Simulation summary

Within HSE06, Al2PSb (space group No. 12) is found to have a V/N of 19 Å3/atom.
Within HSE06, 6H-zinc sulfide (space group No. 186) (at p = 3 GPa) is found to have a V/N of 19 Å3/atom. Measurements on ZnS (16-layer polytype, P63mc) at ambient pressure find a volume of 19.78 Å³/atom (diffraction).
Within GGA-PBEsol, Co4Pd (space group Immm) is found to have a V/N of 11 Å3/atom.
Zr4AgGa (space group I422) was studied in HSE06, where its V/N equals 21 Å3/atom.
Within SCAN, InAlMo2O8 (space group No. 164) is found to have a V/N of 16 Å3/atom.
Within MACE-MPA-0 (machine-learned potential), La3Au2Zn (space group P4/mmm) is found to have a V/N of 27 Å3/atom.
Cd8Al (space group No. 139) was studied in HSE06, where its V/N equals 22 Å3/atom.
Within vdW-DF3-opt1, V5Mo2 (space group I4/mmm) is found to have a V/N of 14 Å3/atom.
manganese dioxide (MnO2) (space group No. 58) was studied in GGA-PBEsol, where its V/N equals 9 Å3/atom. Measurements on MnO2 (P42/mnm) find a volume of 9.21 Å³/atom (diffraction).
Zn2Al2O5 (space group Ima2) was studied in r²SCAN, where its V/N equals 10 Å3/atom.
RuPtAl2 (space group No. 47) was studied in mBEEF, where its V/N equals 13 Å3/atom.
RuB2-type osmium diboride (at p = 1.5 GPa) was studied in PET-OMat-S (machine-learned potential), where its V/N equals 9 Å3/atom. In experiments on OsB2 (Pmmn) at ambient pressure, the volume is 9.14 Å³/atom (diffraction).